Calculated properties

Task: estimate the HSE06 result for Sn₄GeTe₅ (I4).
Answer: computed band gap 0.7 eV

Task: estimate the r2SCAN result for RuCo₃Mo₄W₂ (Amm2).
Answer: spin polarization around the Fermi energy -39.09 % and ω_max(Γ) of the simulation cell 257.5 cm⁻¹

Q: What does vdW-DF-cx give for MoPt2-type Ni₂V?
A: The computed band gap is 0.0 eV.

Q: What does PBEsol give for Fe₂Se₃ (diiron triselenide) (R3̄c)?
A: The lowest Γ-point phonon frequency excluding acoustic modes (imaginary reported as negative) is 123.7 cm⁻¹.

Task: estimate the WC result for ZnNi₂V (P4/mmm).
Answer: volume 11 A^3/atom

Q: What does PET-OMat-S (machine-learned potential) give for Ga₃InSbAs₃ (Pm)?
A: The compression modulus is 49 GPa.

Q: What does HISS give for GaRuLa₂Sb (P4/mmm)?
A: The computed band gap is 0.0 eV.

Q: What does HSE06 give for Zr₄CSb₂P (P3̄m1)?
A: The computed band gap is 0.0 eV.

Task: estimate the PBEsol result for TiRb₂Cl₂I₄ (C2/m) (remark: doubtful).
Answer: electron band mass 1.45 mₑ

Q: What does HSE06 give for AlOsMn (P4/nmm) (uniaxial [100] strain of +2%)?
A: The density of states within about 0.2 eV of the Fermi energy is 0.448 states/eV per atom, the strain energy is 4.616 meV/atom and the axial stress under uniaxial loading (tensile positive) is 6.024 GPa.

Q: What does CAM-B3LYP give for CaSnO₃ (calcium metastannate) (R3̄) (uniaxial [112̄0] strain of -3%)?
A: The lowest Γ-point phonon frequency excluding acoustic modes (imaginary reported as negative) is 160.7 cm⁻¹.

Q: What does r2SCAN give for akimotoite (magnesium metasilicate) (R3̄) (+2.25% [112̄0]/[0001] shear strain) (remark: without LO-TO splitting)?
A: The highest Γ-point phonon frequency is 809 cm⁻¹.
As measured, unstrained MgSiO3 (R-3) has a highest zone-centre phonon of 802 cm⁻¹ (powder, 293 K, Raman spectroscopy).

Q: What does MS-PBEl give for Al₂MoTi₃ (P3̄m1)?
A: The density of states within about 0.2 eV of the Fermi energy is 0.407 states/eV per atom.

Q: What does r2SCAN give for PtMn₃N antiperovskite (same cell size and shape as Mn₃CuN)?
A: The net magnetization is 2.2 μB per atom.

Task: estimate the HSE06 result for AlTi₂N MAX phase (uniaxial [11̄00] strain of -2%).
Answer: volume 13 A^3/atom

Q: What does LDA give for NbW₂TiC₂ (Pm) (remark: doubtful: it includes the strain energy of another functional's geometry)?
A: The ΔHf is -0.4 eV atom⁻¹.

Task: estimate the HSE06+BSE result for Sr₂RaSe₃ (P3̄m1).
Answer: real part of the complex refractive index at 589 nm with excitonic effects 2.566

Task: estimate the r2SCAN result for CdBeSe₂ (Cm) (under 1 GPa pressure).
Answer: distance from cadmium to the furthest atom in its first coordination sphere 2.630 Å and relative change in volume ΔV/V0 -1.539 %

Q: What does HSE06 give for Heusler Fe₂MnSi (uniaxial [001] strain of +1.5%) (remark: doubtful)?
A: The volume is 12 A^3/atom.
Measurements on unstrained Fe2MnSi (Fm-3m) find a volume of 10.92 Å³/atom (diffraction).

Q: What does r2SCAN give for Si (elemental silicon) (C2/m) (under 0.5 GPa pressure)?
A: The volume is 21 A^3/atom.
Experiment gives Si (Fd-3m) at ambient pressure a volume of 20.02 Å³/atom (diffraction).

Q: What does MACE-MPA-0 (machine-learned potential) give for Ca₄Sr₂Te₃Se₃ (C2/m)?
A: The ΔHf is -1.8 eV atom⁻¹.

Q: What does r2SCAN+rVV10 give for SnCo₂La₂Si (P4mm)?
A: The ΔHf is -0.5 eV atom⁻¹.

Q: What does HSE06 give for AgCoSe2 (I-42d)?
A: The density of states within about 0.2 eV of the Fermi energy is 0.314 states/eV per atom, the spin polarization around the Fermi energy is -63.80 % and the largest atomic spin magnetic moment is 2.616 Bohr magnetons.

Q: What does PET-OMAD-S+D3(BJ) (machine-learned potential) give for zinc blende indium mononitride (+1.2% (001) biaxial strain)?
A: The strain energy is 1.775 meV/atom and the ⟨σ∥⟩ (tension positive) is 1.514 GPa.